r2SCAN gives Mg4SSe2Te (space group P-4m2) an atomic volume of 27 Å^3/atom. MACE-MPA-0 (machine-learned potential) predicts that LaZnGe (space group Imma) has an atomic volume of 24 Å^3/atom. r2SCAN gives KNN (space group Pm) (-1.5% equibiaxial strain in (001)) an atomic volume of 13 Å^3/atom. PBEsol gives ScPtNi₂ (space group P4/mmm) (under an applied pressure of 10 GPa) an atomic volume of 13 Å^3/atom. LDA predicts that InAl₂B₂As₅ (space group R3m) has an atomic volume of 20 Å^3/atom. GAM predicts that PtCuAl₂ (space group Fm3̄m) has an atomic volume of 14 Å^3/atom. PBEsol+D3(BJ) gives CsBaGaCl₆ (space group P312) an atomic volume of 34 Å^3/atom. SCAN gives HfRuNiAl (space group F4̄3m) an atomic volume of 14 Å^3/atom. WC predicts that HfCr₂SiC₄ (space group P3m1) has an atomic volume of 11 Å^3/atom. LDA predicts that CaMg2Hg2 (space group I4/mmm) has an atomic volume of 23 Å^3/atom. rev-vdW-DF2 predicts that silicon phosphide (space group R3m) (under an applied pressure of 4 GPa) has an atomic volume of 19 Å^3/atom. Measurements on SiP (Cmc21) at ambient pressure find a volume of 20.64 Å³/atom (293 K, diffraction). PET-MAD-S 1.6 (machine-learned potential) gives scheelite lutetium niobate (space group I4₁/a) an atomic volume of 12 Å^3/atom. SCAN gives ZnNiP (space group P4/nmm) an atomic volume of 13 Å^3/atom. PET-OMat-S (machine-learned potential) gives NaMg2AlS4 (space group I-42m) an atomic volume of 23 Å^3/atom. PBEsol gives LaYGaAl (space group F4̄3m) an atomic volume of 24 Å^3/atom. r²SCAN+D3(BJ) gives Hg2ZnSe3 (space group Cm) an atomic volume of 27 Å^3/atom. SevenNet-0 (machine-learned potential) gives Cd₂ZnTe₃ (space group P3m1) (+1% equibiaxial strain in (0001)) an atomic volume of 34 Å^3/atom. PBEsol predicts that Hg₂Zn₃S₃Te₂ (space group R3m) has an atomic volume of 25 Å^3/atom. r2SCAN gives SrZnB₂O₅ (space group C2) an atomic volume of 12 Å^3/atom. PET-MAD-S 1.6+D3(BJ) (machine-learned potential) gives MgZn₂CdS₂Se₂ (space group Pm) an atomic volume of 23 Å^3/atom. LDA predicts that β-NiMn has an atomic volume of 11 Å^3/atom. Experiment gives it a volume of 13.23 Å³/atom (diffraction). TM gives Pd2Tl3 (space group P-3m1) (-2.4% biaxial strain in the (10-10) plane) an atomic volume of 21 Å^3/atom. r²SCAN+SOC predicts that ScZrGe₄ (space group F4̄3m) has an atomic volume of 19 Å^3/atom. r2SCAN predicts that Rb2SnH6 (space group Fm-3m) has an atomic volume of 17 Å^3/atom. WC predicts that NbAuAl (space group I4mm) has an atomic volume of 16 Å^3/atom. PBEsol predicts that ZnPt (space group Pm3̄m) has an atomic volume of 14 Å^3/atom. As measured, ZnPt (P4/mmm) has a volume of 14.40 Å³/atom (diffraction). r²SCAN+D3(BJ) predicts that TiTa₂Nb₃N₆ (space group P3m1) has an atomic volume of 11 Å^3/atom. PBEsol predicts that CaYPd₄Ga₂ (space group P6̄m2) has an atomic volume of 18 Å^3/atom. PBEsol predicts that Mg₃La (space group Pm3̄m) has an atomic volume of 27 Å^3/atom. In experiments on Mg3La (Fm-3m), the volume is 26.16 Å³/atom (diffraction). r2SCAN predicts that SrYLiSe₃ (space group Cmcm) has an atomic volume of 25 Å^3/atom. SevenNet-0 (machine-learned potential) predicts that RuNi₂AgAl₄ (space group P4/mmm) has an atomic volume of 13 Å^3/atom. MS1 gives Mg₃ZnTe₄ (space group P4̄3m) (+4.5% equibiaxial strain in (111)) an atomic volume of 35 Å^3/atom.